First-principles data

SiGe (100) (C2/m), 12.8 Å film, hydrogen-capped | DFT (r2SCAN) | electron affinity 3.59 eV
Ni3Ge2 (11-20) (P-6m2), 7.7 Å film | DFT (LDA) (remark: doubtful: it includes the strain energy of another functional's geometry) | surface energy 1.64 J/m²
TiTaO4 (010) (Cmmm), 3.4 Å film | DFT-PBE | surface energy 0.78 J/m²
AgCa (Cmcm), neutral vacancy on the calcium sublattice (VCa), 24-atom cell | DFT (LDA) | density of states within about 0.4 eV of the Fermi level 0.523 states/eV per atom
SnSi5C6 (P3m1), Al substituting for Sn, 1 in 4 | DFT-PBEsol | lattice constant a 3.135 Å | lattice constant c 15.55 Å | mean distance from the doped site to its 4 nearest neighbours 1.967 Å | change in volume per atom -1.603 %
GaInSb2 (P3m1) | PBE+D3(BJ) (remark: doubtful: it includes the strain energy of another functional's geometry) | energy of formation -0.04 eV per atom
AlIn2NAs2 (100) (Imm2), 7.7 Å film | DFT-PBEsol | ionization potential 4.76 eV
CSi3 (11-20) (R3m), 5.0 Å film | MACE-MPA-0 (machine-learned potential) | surface energy 1.10 J/m²
Mo3WSe8 (P-6m2), tin substituting for molybdenum (SnMo) (site 1 of 2), 1 in 9 | DFT-PBEsol | largest spin moment on one atom 0.000 μB
Zn4MgS5 (Imm2) | DFT-PBEsol | energy of formation -0.94 eV per atom
Ge2BiSb3Te8 (P1), neutral Te vacancy (site 1 of 8), 28-atom cell, from the pure elements | DFT (r2SCAN) (remark: doubtful: it includes the strain energy of another functional's geometry) | defect formation energy 0.16 eV
PbBa2As2 (100) (Cmc21), 8.9 Å film | DFT-PBEsol | calculated smallest direct gap 0.804 eV
thenardite (Na2SO4) (Fddd), (010) surface, 9.8 Å film | DFT-PBEsol | ionization potential 6.60 eV
Al3GaP3As (Amm2) | DFT-PBEsol | energy of formation -0.50 eV per atom
Ge5Si (R3), indium substituting for silicon (InSi) (site 2 of 2), 1 in 4 | RPBE (remark: doubtful: it includes the strain energy of another functional's geometry) | substitution energy 0.56 eV
RbSb2S4 (P-1) | DFT-PBE | density 3.631 g/cm³ | mean distance to the nearest neighbour 2.539 Å | lattice constant a 6.708 Å | lattice constant b 6.853 Å | lattice constant c 9.481 Å | mean distance from Rb to its 9 nearest neighbours 3.591 Å
SnO2 (P42/nmc) | r2SCAN+D3(BJ) | volume 11.3 Å³ per atom [measured: SnO2 (P42/mnm): volume = 11.91 Å³/atom (diffraction)]
Y3Pd4 (R-3), Au substituting for Pd (site 2 of 3), 12.5% Au | DFT (r2SCAN) | density of states within about 0.4 eV of the Fermi level 0.533 states/eV per atom
Al4Zr2C5 (R-3m), neutral C vacancy (next to 3 Al and 3 Zr), 33-atom cell, from the pure elements | PET-MAD-S 1.6 (machine-learned potential) | defect formation energy 1.11 eV
ZnCdMg2S4 (R3m), antimony substituting for sulfur (SbS) (next to 1 Mg and 3 Zn), 1 in 16 | WC (remark: doubtful: the moment doesn't fit the electron count, so bands are partly filled on this k-mesh) | net spin moment of the cell 0.557 μB | largest spin moment on one atom 0.259 μB
cubic NbC | PW91 | density of states within about 0.2 eV of the Fermi level 0.373 states/eV per atom | mean Fermi velocity 7.957 10⁵ m/s
Ti2GeSi3 (P2), niobium substituting for titanium (NbTi) (next to 2 Ge and 8 Si), 6.25% Nb | DFT (r2SCAN) | density of states within about 0.4 eV of the Fermi level 0.307 states/eV per atom
NbMoAs2 (P-3m1), neutral As-on-Nb antisite (site 1 of 2), 32-atom cell | TPSS | density of states within about 0.4 eV of the Fermi level 0.458 states/eV per atom
C (R-3m), two-dimensional structure, 2 layers | DFT (r2SCAN) (remark: doubtful) | work function 4.32 eV [measured: C (graphene monolayer, P63/mmc): work function = 4.4 eV (monolayer, UPS)]
Sn2GeSeTe2 (P21/m) | DFT-PBE | volume 29.5 Å³ per atom
BiTi2LaO6 (Pmm2) | DFT-PBEsol (remark: doubtful) | density of states within about 0.4 eV of the Fermi level 0.328 states/eV per atom | spin polarisation near the Fermi level 18.70 %
NbTaMgO6 (P-421m) | WC (remark: doubtful: it includes the strain energy of another functional's geometry) | energy of formation -2.93 eV per atom
Ga6AsSb5 (P3m1) | DFT (LDA) | lattice constant a 4.238 Å | lattice constant c 20.71 Å
tetragonal FeTe (P4/nmm), sheet, 1 layer | DFT-PBE (remark: doubtful) | density of states within about 0.2 eV of the Fermi level 0.520 states/eV per atom | spin polarisation near the Fermi level -5.83 %
CoMnB4 (Pmm2) | DFT-PBEsol | volume 7.6 Å³ per atom
Pd2GeSi (010) (Pmc21), 18.8 Å film | optB86b-vdW | density of states within about 0.2 eV of the Fermi level 0.376 states/eV per atom
MgIrAl2 (Fm-3m), neutral Ir-on-Al antisite, 32-atom cell | DFT-PBE (remark: doubtful) | density of states within about 0.4 eV of the Fermi level 0.352 states/eV per atom